With DFT-PBEsol, we obtain for NbAg2Au intermetallic (I4/mmm, #139) a mean atomic volume of 17 Å3/atom.
With revTPSS, we obtain for TlGeSbBr6 (P312, #149) a mean atomic volume of 36 Å3/atom.
With r2SCAN+SOC, we obtain for Zn3In intermetallic (I4/mmm, #139) a mean atomic volume of 17 Å3/atom.
Calculations on MgYCu2 (Fm-3m) with PET-OMAD-S (machine-learned potential) yield a mean atomic volume of 18 Å3/atom.
With SOGGA, we obtain for Au2Zn3 intermetallic (P-3m1, #164) a mean atomic volume of 17 Å3/atom.
With DFT (r2SCAN), we obtain for Ga3AlAsP3 (Pmm2, #25) a mean atomic volume of 21 Å3/atom.
Calculations on AgNCO (P2_1/m, #11) (-1.5% uniaxial strain along [100]) with HSE06+D3 yield a mean atomic volume of 16 Å3/atom. Experimentally, unstrained AgNCO (P21/m) has a volume of 14.89 Å³/atom (diffraction).
Calculations on cadmium selenide (Fm-3m, #225) (+2.4% biaxial strain in the (110) plane) with hybrid DFT (HSE06) yield a mean atomic volume of 24 Å3/atom. Measurements on unstrained CdSe (P63mc) find a volume of 28.05 Å³/atom (diffraction).
Calculations on Na2LaO6I (R-3, #148) (-2% biaxial strain in the (11-20) plane) with DFT-PBEsol yield a mean atomic volume of 13 Å3/atom.
Calculations on bismuth (I4/mmm, #139) with MACE-MPA-0 (machine-learned potential) (remark: doubtful: it relaxed to a cell whose proportions differ from the given one's by over 8%) yield a mean atomic volume of 32 Å3/atom. As measured, Bi (R-3m) has a volume of 35.07 Å³/atom (78 K, diffraction).
Calculations on Sc6In4AlGa intermetallic (I4/mmm, #139) with DFT (r2SCAN) yield a mean atomic volume of 21 Å3/atom.
With rev-vdW-DF2, we obtain for BaPdInSn intermetallic (R3m, #160) a mean atomic volume of 30 Å3/atom.
Calculations on Cu2GeS2Se (Imm2, #44) with hybrid DFT (HSE06) yield a mean atomic volume of 20 Å3/atom.
Calculations on Ag2CdTiS2Te2 (Fmm2) with PET-OMat-S (machine-learned potential) yield a mean atomic volume of 28 Å3/atom.
Calculations on Ag2Al (P21/m) with DFT (r2SCAN) yield a mean atomic volume of 17 Å3/atom.
Calculations on Ba2CrNbSO5 (I4mm, #107) with OFR2 (remark: not the ground state) yield a mean atomic volume of 14 Å3/atom.
Calculations on tungsten vanadium carbide (WV2C2) (R-3m, #166) with SevenNet-l3i5 (machine-learned potential) yield a mean atomic volume of 11 Å3/atom.
With MACE-MPA-0 (machine-learned potential), we obtain for Au2ZnGe (Fm-3m) a mean atomic volume of 18 Å3/atom.
Calculations on Ga2STe2 (Cc, #9) with DFT-PBEsol yield a mean atomic volume of 28 Å3/atom.
Calculations on hafnium tantalum silicide (Hf2TaSi6) (C222, #21) with DFT-PBEsol yield a mean atomic volume of 15 Å3/atom.
Calculations on InBPAs (Pmm2) with DFT (r2SCAN) yield a mean atomic volume of 19 Å3/atom.
With MACE-MPA-0 (machine-learned potential), we obtain for TlCdAsCl6 (P312) a mean atomic volume of 32 Å3/atom.
Calculations on Hf2PtPd intermetallic (Cmmm, #65) with DFT-PBEsol (remark: doubtful: it relaxed to a cell whose proportions differ from the given one's by over 8%) yield a mean atomic volume of 18 Å3/atom.
Calculations on Ti3C2N (I4/mmm, #139) with DFT-PBEsol yield a mean atomic volume of 10 Å3/atom.
With DFT (r2SCAN), we obtain for ordered ZnSe0.75Te0.25 (Cm, #8) a mean atomic volume of 24 Å3/atom.
With hybrid DFT (HSE06), we obtain for HfCu4Au intermetallic (F-43m, #216) a mean atomic volume of 14 Å3/atom.
Calculations on LaRu2SiAs (I4mm, #107) (+1% biaxial strain in the (001) plane) with DFT-PBEsol yield a mean atomic volume of 18 Å3/atom.
With DFT-PBEsol, we obtain for In3SbTe2 (Immm) (at 2 GPa) a mean atomic volume of 27 Å3/atom.
With hybrid DFT (HSE06), we obtain for PtS (P42/mmc) (-2.4% biaxial strain in the (110) plane) a mean atomic volume of 18 Å3/atom. In experiments on unstrained PtS (P42/mmc), the volume is 18.36 Å³/atom (diffraction).
With r2SCAN+SOC, we obtain for Cs3K2AgSb2 (R-3m) a mean atomic volume of 42 Å3/atom.
With SevenNet-l3i5 (machine-learned potential), we obtain for K4Na2AsP (P-6m2, #187) a mean atomic volume of 32 Å3/atom.
Calculations on ZnSc2Hf intermetallic (P4/mmm, #123) with DFT-PBEsol yield a mean atomic volume of 20 Å3/atom.